monoclinic Cu2SiS3, tin replacing silicon (SnSi), 1 out of 6; PBEsol+D3; theoretical largest energy gap near the Fermi level 0.883 eV; theoretical energy of the lowest unoccupied state relative to the highest occupied state 0.883 eV; vs observed: undoped Cu2SiS3 (Cc): band gap = 2.56 eV (powder)
trigonal MgCdZn4S6 [P3m1, no. 156]; PBEsol; theoretical largest energy gap near the Fermi level 1.638 eV; theoretical energy of the lowest unoccupied state relative to the highest occupied state 1.638 eV
LTO La2NiO4, scandium replacing lanthanum (ScLa), with 25% scandium; HSE06; theoretical largest energy gap near the Fermi level 3.298 eV; theoretical energy of the lowest unoccupied state relative to the highest occupied state 3.298 eV; total spin moment m_s of the cell 4 Bohr magnetons; maximum site-projected spin moment 1.729 Bohr magnetons; vs observed: undoped La2NiO4 (Cmce): optical gap = 4.0 eV (for charge-transfer excitations, at an unstated temperature)
rhombohedral IrAlF6 [R-3, no. 148]; PBEsol; theoretical largest energy gap near the Fermi level 2.171 eV; theoretical energy of the lowest unoccupied state relative to the highest occupied state 2.171 eV
ZnWO4 [P2/c]; HSE06; theoretical largest energy gap near the Fermi level 4.524 eV; theoretical energy of the lowest unoccupied state relative to the highest occupied state 4.524 eV
rhombohedral CaZrO3 [R-3, no. 148], nitrogen replacing oxygen (NO), 1 out of 18; LDA; theoretical largest energy gap near the Fermi level 3.354 eV; theoretical energy of the lowest unoccupied state relative to the highest occupied state 0.308 eV
tetragonal Cs2US4 [I4/mmm, no. 139]; HSE06; theoretical largest energy gap near the Fermi level 1.647 eV; theoretical energy of the lowest unoccupied state relative to the highest occupied state 1.647 eV
hexagonal Ca3AsP2 [P-62m, no. 189], neutral phosphorus-site vacancy (VP), simulation box of 36 atoms; HSE06; theoretical largest energy gap near the Fermi level 0.651 eV; total spin moment m_s of the cell 1 Bohr magnetons; maximum site-projected spin moment 0.035 Bohr magnetons